DFT results

Al6As2PSb3 in P31m by PBEsol → E_form -0.25 eV atom⁻¹
S-phase MgCuAl2 by BLYP (remark: doubtful: it includes the strain energy of another functional's geometry) → E_form -0.23 eV atom⁻¹; vs lab value: formation enthalpy -63.22 kJ/mol
NbWMo2Ge4Si4 in P1 by PBE → E_form -0.26 eV atom⁻¹
NaLiTaNbO6 in C2 by BLYP → E_form -2.77 eV atom⁻¹
InGaAl2Se2S4 in Pm by PET-OMat-S (machine-learned potential) → E_form -0.74 eV atom⁻¹
NaLiAl2Si4O12 in C2 by SevenNet-0 (machine-learned potential) → E_form -2.79 eV atom⁻¹
Hf4ZrTi2IrSi8 in Pm by AM05 (remark: doubtful: it includes the strain energy of another functional's geometry) → E_form -0.81 eV atom⁻¹
zincblende SiGe by PBE → E_form 0.03 eV atom⁻¹
Ti4VN5 in Immm by LDA (remark: doubtful: it includes the strain energy of another functional's geometry) → E_form -2.09 eV atom⁻¹
MgZnO2 in P4/mmm by MACE-MPA-0 (machine-learned potential) → E_form -2.14 eV atom⁻¹
Ti5CN4 in Immm by SevenNet-0 (machine-learned potential) → E_form -1.63 eV atom⁻¹
SnGeSi10 in Cm by PET-MAD-S 1.6 (machine-learned potential) → E_form 0.07 eV atom⁻¹
1T-PtSe2 in P-3m1, two-dimensional (2D) nanosheet, thickness 1 layer by LDA (remark: doubtful: it includes the strain energy of another functional's geometry) → E_form -0.31 eV atom⁻¹
Ga3AsSbP in Cm by PBE+D3 (remark: doubtful: it includes the strain energy of another functional's geometry) → E_form -0.27 eV atom⁻¹
Pd2Se3S in P21 by r2SCAN (remark: doubtful: it includes the strain energy of another functional's geometry) → E_form -0.31 eV atom⁻¹
Ca3Ag3AsP2 in P-6 by PET-MAD-S 1.6 (machine-learned potential) → E_form -0.88 eV atom⁻¹
Pt4SiGe3 in I4mm by r2SCAN → E_form -0.43 eV atom⁻¹
TaNbN2 in C2 by PBEsol (remark: doubtful: it includes the strain energy of another functional's geometry) → E_form -1.31 eV atom⁻¹
rocksalt CdO by PBEsol → E_form -1.06 eV atom⁻¹; vs lab value: formation enthalpy -60.86 kcal/mol (cubic, 298 K)
Pb4SO3 in Pm by LDA (remark: doubtful: it includes the strain energy of another functional's geometry) → E_form -0.96 eV atom⁻¹
Mo4S5Se3 in Pm by PBE+D3(BJ) → E_form -0.88 eV atom⁻¹
ilmenite-type ZnTiO3 in R-3 by PBE (remark: doubtful: it includes the strain energy of another functional's geometry) → E_form -2.35 eV atom⁻¹; vs lab value: formation enthalpy -309.1 kcal/mol (298 K)
Cs2SiF6 in Fm-3m by PBE (remark: doubtful: it includes the strain energy of another functional's geometry) → E_form -3.15 eV atom⁻¹; vs lab value: formation enthalpy -2801 kJ/mol (298 K)
Zr2Sn3S5Se5 in P3m1 by PBE+D3(BJ) → E_form -0.89 eV atom⁻¹